When layered LiVO2 (R-3m) is calculated with MS2, the formation energy is -2.48 eV/atom. We ran B3LYP on rock-salt RbBr (Fm-3m, No. 225) and found that its highest phonon at Γ with LO-TO splitting is 116 cm⁻¹ and its LO phonon at Γ is 116 cm⁻¹. When it is measured, the zone-centre LO phonon is 127 cm⁻¹ (infrared reflectivity oscillator fit). When szomolnokite (FeSO4·H2O) (C2/c, No. 15) is calculated with r2SCAN0, the elastic constant C33 is 69.1 GPa, the elastic constant C44 is 24.6 GPa and the elastic constant C66 is 31.3 GPa. We ran optB86b-vdW on antifluorite Mg2Sn (Fm-3m) and found that its lattice constant a is 6.770 Å. Experimentally, it has a = 6.77 Å (fluorite type). When gamma-CuI is calculated with revPBE, the longitudinal speed of sound is 3.10 km/s, the transverse speed of sound is 1.63 km/s and the Debye temperature is 174 K. When it is measured, the longitudinal speed of sound is 2.797 km/s (zincblende, single crystal, 300 K, Hill average of single-crystal constants, ultrasonic pulse) and the Debye temperature is 181 K (zincblende). We ran revTPSS on β-GeS2 (P21/c) (remark: it relaxed far from the starting structure) and found that its formation energy is -0.38 eV/atom. When GeS2 (P21/c) is measured, the formation enthalpy is -125 kJ/mol, or -0.431 eV per atom (at 298 K, by fluorine bomb calorimetry). When MnP-type PdGe (Pnma, No. 62) is calculated with revPBE, the volume is 16.9 Å³/atom. As measured, PdGe (Pnma) has a volume of 15.75 Å³/atom (diffraction). When Tl4Ta2S11 (P-1) is calculated with r2SCAN0, the computed band gap is 3.16 eV. We ran BLYP on sperrylite (PtAs2) and found that its longitudinal speed of sound is 4.58 km/s, its transverse speed of sound is 2.71 km/s and its Debye temperature is 328 K. In experiments on it, the Debye temperature is 325 K (approximate). We ran r2SCAN+rVV10, corrected for spin-orbit coupling on B1 YSb and found that its formation energy is -1.41 eV/atom. In experiments on it, the formation enthalpy is -249.3 kJ/mol (powder, high-temperature direct synthesis calorimetry). We ran AM05 on L12 TiRh3 and found that its lattice constant a is 3.794 Å. When TiRh3 (Pm-3m) is measured, a = 3.822 Å (Cu3Au type). When CuNb3O8 (P21/c) (on the r2SCAN structure) is calculated with PBE0, the computed band gap is 2.50 eV. Experiment gives it a band gap of 1.3 eV (300 K). We ran GGA-PBEsol on In1 Na1 O2 (R-3m, No. 166) and found that its volume is 12.4 Å³/atom. We ran r²SCAN on rock-salt LiI and found that its lattice constant a is 6.019 Å. In the lab, LiI (Fm-3m) shows a = 6 Å (rock salt, X-ray diffraction). We ran rVV10 on Li2GeO3 (Cmc21) and found that its volume is 10.9 Å³/atom. Experiment gives it a volume of 10.66 Å³/atom (diffraction). We ran PBE+D3 on I4 Te1 (I41/amd, No. 141) and found that its computed least direct gap is 1.48 eV. We ran r²SCAN on chalcopyrite LiInTe2 (I-42d) and found that its volume is 33.8 Å³/atom. When As2 Cd4 I3 (Pa-3, No. 205) (based on the r²SCAN-rVV10 crystal structure) is calculated with HSE06, the computed band gap is 2.20 eV. When olivine-type Tm2ZnS4 is calculated with AM05, the volume is 22.6 Å³/atom. As measured, it has a volume of 23.21 Å³/atom (diffraction). When Cd1 Cs2 Ge3 Se8 (P212121, No. 19) is calculated with LDA, the formation energy is -0.61 eV/atom. When Ba1 In2 La2 S7 (Pbam, No. 55) is calculated with revPBE, the formation energy is -1.49 eV/atom. When alpha-CeC2 is calculated with r2SCAN+D4, the formation energy is -0.31 eV/atom. As measured, it has a formation enthalpy of -97.1 kJ/mol, or -0.335 eV/atom (tetragonal, 298 K). We ran SCAN on Th3P4-type La3S4 and found that its isotropic shear modulus is 25.5 GPa, its isotropic Young's modulus is 69.1 GPa, its isotropic Poisson's ratio is 0.355, its elastic constant C11 is 109 GPa, its elastic constant C12 is 64.7 GPa and its elastic constant C13 is 64.7 GPa. We ran PBE+D3 on tephroite (Mn2SiO4) (remark: D3 may have made this false) and found that its volume is 11.5 Å³/atom. In experiments on it, the volume is 11.62 Å³/atom (diffraction).